## ZrTaSn2S4Se4 in C2/m
HSE06 results
remark: doubtful: it includes the strain energy of another functional's geometry
E_f: -0.81 eV per atom

## Cs2Al2As2S in C2/m
PBEsol results
E_f: -0.79 eV per atom

## NiAuIn in Imma
HSE06 results
remark: doubtful: it includes the strain energy of another functional's geometry
E_f: -0.15 eV per atom

## Ta2Hf2MoP5 in P-6m2
r2SCAN results
E_f: -0.99 eV per atom

## Au3Cu2Sn in #155
r2SCAN+SOC results
E_f: 0.04 eV per atom

## Cs2KH6N3 in #8
revTPSS results
remark: doubtful: it includes the strain energy of another functional's geometry
E_f: -0.24 eV per atom

## SrPbCu2O2Te2 in P3m1
optPBE-vdW results
E_f: -1.02 eV per atom

## RaSrSe2 in #166
PET-MAD-S 1.6 (machine-learned potential) results
E_f: -2.28 eV per atom

## Sn2BiSbTe5 in R3m
HSE06 results
remark: doubtful: it includes the strain energy of another functional's geometry
E_f: -0.21 eV per atom

## VWTaRu in #216
PET-OMAD-S (machine-learned potential) results
E_f: -0.07 eV per atom

## Zr3Se5Te in #156
LDA results
remark: doubtful: it includes the strain energy of another functional's geometry
E_f: -1.26 eV per atom

## Tl2SnTe in #122
HSE06 results
E_f: 0.00 eV per atom

## Cd2Ge2AsP2Sb in #5
revTPSS results
remark: doubtful: it includes the strain energy of another functional's geometry
E_f: 0.02 eV per atom

## IrCu8 in #139
PET-MAD-S 1.6 (machine-learned potential) results
E_f: 0.04 eV per atom

## MgIrZn in #38
OFR2 results
remark: doubtful: it includes the strain energy of another functional's geometry
E_f: -0.32 eV per atom

## TaTi2 in #65
PBEsol results
E_f: 0.10 eV per atom

## sodium lanthanum titanate in #146
r2SCAN results
E_f: -3.32 eV per atom

## VWCr2 in #225
r2SCAN results
E_f: 0.07 eV per atom

## Tl2Se5 in I4/m
MS2 results
remark: doubtful: it includes the strain energy of another functional's geometry
E_f: -0.08 eV per atom

## MoRhPt2Al4 in #99
optB86b-vdW results
remark: doubtful: it includes the strain energy of another functional's geometry
E_f: -0.72 eV per atom

## Ba4PN in P2/m
r2SCAN results
E_f: -0.76 eV per atom

## WNbGe2 in #187
r2SCAN results
E_f: 0.01 eV per atom

## Sc2CF2 in #164
PET-MAD-S 1.6 (machine-learned potential) results
E_f: -2.73 eV per atom

## Ag5Cu in #47
PBEsol results
E_f: 0.05 eV per atom

## VMn2 in I4/mmm
BEEF-vdW results
E_f: -0.10 eV per atom

## copper indium sulfide in #31
rev-vdW-DF2 results
E_f: -0.53 eV per atom
observed: CuInS2 (I-42d): formation enthalpy -221.7 kJ/mol

## Y2ScGaN4 in #47
r2SCAN results
E_f: -1.43 eV per atom

## lithium aluminum disulfide in #156
r2SCAN results
E_f: -1.39 eV per atom

## Mg2Rh2P in #127
PBEsol results
E_f: -0.62 eV per atom

## TiCu2Ga in Fm-3m
r2SCAN+SOC results
E_f: -0.27 eV per atom

## AlSnSe3 in #162
HSE06+D3(BJ) results
remark: doubtful: it includes the strain energy of another functional's geometry
E_f: -0.57 eV per atom

## NbIr5 in Cmmm
HSE06 results
E_f: -0.48 eV per atom